Formula  Symmetry  Case  Method  Remark  Calculated bandgap [eV]  experiment
AlCu₅  F4̄3m  in the unit cell of Cu₅Sn  HSE06  -  0.00  -
Au₄Cs₄SSe₂Te  Imm2  in the unit cell of Rb₄Au₄Se₂TeS  HSE06  -  2.56  -
Ge₂MgSc  P4/mmm  -  AM05  -  0.00  -
Ca₂IN  P6₃/mmc  +2% (101̄0) biaxial strain  PBEsol  -  2.17  -
Al₄Fe₅Si  P4/mmm  -1.5% (110) biaxial strain  HSE06  doubtful: it relaxed to a cell whose proportions differ from the given one's by over 8%  0.00  -
CaPbCl2I2  P-1  -  HSE06  -  3.94  -
CNNbW  Pmma  -  r²SCAN+rVV10  -  0.00  -
Be₂NaP₂Rb  P4mm  -  HSE06  -  1.43  -
AgScSe2  I-42d  on the lattice of AgInSe2  HSE06  -  2.64  -
NY₃Zn  Pm3̄m  -  HSE06  -  0.00  -
Li4Ag4Se3S  Cm  -  PBEsol  -  0.61  -
wolframite-type ScNbO4  P2/c  +2% uniaxial strain along [001], other dimensions held  HSE06  -  5.07  unstrained ScNbO4 (monoclinic wolframite-type, P2/c): band gap = 4.8 eV (powder, UV-vis diffuse reflectance)